Simulation summary

Calculations on the antifluorite dipotassium sulfide (111) surface (12.9 Å film) with PBE yield an ionization potential of 3.2 eV.
With LDA, we obtain for the rhombohedral ordered Hg$_{0.8}$Zn$_{0.2}$S (11-20) surface (R3m) (6.2 Å film) an ionization potential of 5.9 eV.
With rSCAN, we obtain for a sheet of HfSSe (P3m1) (3 layers) (remark: doubtful) an ionization potential of 6.0 eV.
Calculations on the alpha-quartz silicon dioxide (0001) surface (P3$_2$21) (7.3 Å film) with PBE yield an ionization potential of 8.5 eV. Measurements on SiO2 (amorphous) find an ionisation energy of 9.4 eV.
Calculations on rhombohedral NaBiF4(11-20) surface (R-3m, rhombohedral) (film 8.0 angstroms in thickness) with rSCAN yield an ionization potential of 6.7 eV.
Calculations on the cuprite dicopper oxide (111) surface (5.0 Å film) with LDA yield an ionization potential of 5.6 eV. Experimentally, the (111) surface of Cu2O (Pn-3m) has an ionisation energy of 5.54 eV (cuprite, simple cubic, (111) face, 300 K, photoemission with 6 eV laser light).
Calculations on the cubic cadmium(II) sulfide (110) surface (F-43m) (12.4 Å film) with WC yield an ionization potential of 5.9 eV. In the lab, CdS (phase not stated) shows an ionisation energy of 6.7 eV (single crystal, (110) face, 1x1 surface).
Calculations on the monoclinic InTaS$_2$Se$_2$ (001) surface (P2$_1$/c) (12.7 Å film) with rev-vdW-DF2 yield an ionization potential of 5.9 eV.
With PBE, we obtain for the GdFeO3-type barium zirconium sulfide (001) surface (13.9 Å film) an ionization potential of 5.6 eV.
With PBE, we obtain for the trigonal Al$_6$As$_5$P (10-10) surface (P31m) (18.1 Å film) an ionization potential of 5.3 eV.
Calculations on the trigonal Ga$_2$AlP$_2$As (11-20) surface (P3m1) (7.8 Å film) with PBEsol yield an ionization potential of 5.4 eV.
With PBEsol, we obtain for the beta-silicon nitride (0001) surface (4.4 Å film) an ionization potential of 5.9 eV.
Calculations on a two-dimensional crystal of rhombohedral ordered In$_{0.5}$Ga$_{0.5}$Se (R3m) (3 layers) with LDA (remark: doubtful) yield an ionization potential of 5.7 eV.
Calculations on a two-dimensional crystal of GeAsSe with rSCAN yield an ionization potential of 6.0 eV.
Calculations on the (11-20) surface of CuPt-ordered InAlP2 (R3m) (8.0 Å film) with HSE06@PBE yield an ionization potential of 5.9 eV.
Calculations on a two-dimensional crystal of rhombohedral CrSiTe$_3$ (chromium silicon telluride) (R-3) (2 layers) with HSEsol yield an ionization potential of 5.4 eV.
With r2SCAN+D3(BJ), we obtain for a two-dimensional crystal of monoclinic SnPtS$_4$ (C2/m) (2 layers) an ionization potential of 6.3 eV.
Calculations on the (110) surface of chalcopyrite CuInS2 (I-42d) (5.8 Å film) with PBEsol yield an ionization potential of 5.2 eV. Experimentally, CuInS2 (I-42d) has an ionisation energy of 5.05 eV.
With PBEsol+D3(BJ), we obtain for a two-dimensional crystal of tetragonal CuInTe$_2$ (copper indium telluride) (P-4m2) (5 layers) an ionization potential of 4.1 eV.
With PBE+D3, we obtain for the tetragonal Cd$_2$ZnS$_2$Se (100) surface (I-4m2) (4.1 Å film) an ionization potential of 5.6 eV.
With PBE, we obtain for Al substituting for Cr in a sheet of GeCrTe3 (16.7% Al) an ionization potential of 5.0 eV.
Calculations on Sn substituting for Sb in a sheet of MnSb2F12 (16.7% Sn) with PBEsol (remark: doubtful) yield an ionization potential of 8.3 eV.
With LDA, we obtain for a two-dimensional crystal of monoclinic CdGeI$_4$ (Pm) (2 layers) an ionization potential of 6.1 eV.
With PBE0@PBE, we obtain for the rhombohedral ordered Zn$_{0.5}$Hg$_{0.5}$S$_{0.5}$Se$_{0.5}$ (11-20) surface (R3m) (4.1 Å film) an ionization potential of 6.7 eV.
With PBEsol, we obtain for the rhombohedral La$_2$SbBi (11-20) surface (R-3m) (4.6 Å film) an ionization potential of 3.9 eV.
With PBEsol, we obtain for the rutile-type zirconium oxide (001) surface (4.8 Å film) an ionization potential of 4.7 eV.
With r²SCAN, we obtain for the rhombohedral CdPbSTe (11-20) surface (R3m) (8.4 Å film) an ionization potential of 5.1 eV.
Calculations on the trigonal ordered Cd$_{0.5}$Hg$_{0.5}$Te (11-20) surface (P3m1) (6.9 Å film) with optB86b-vdW yield an ionization potential of 5.4 eV.
With PBE0@PBE, we obtain for a (10-10) film of CdTe (about 12 Å thick) an ionization potential of 6.1 eV.
With r²SCAN, we obtain for a (001)-oriented surface of tetragonal CaC$_2$ (calcium acetylide) (I4/mmm) (9.5 Å film) an ionization potential of 6.3 eV.
Calculations on the (100) surface of β-Ga2O3 (C2/m) (17.7 Å film) with LDA yield an ionization potential of 7.3 eV.
Calculations on a (11-20)-oriented surface of trigonal Mg$_3$P$_2$ (magnesium phosphide) (P-3m1) (8.3 Å film) with PBEsol yield an ionization potential of 4.4 eV.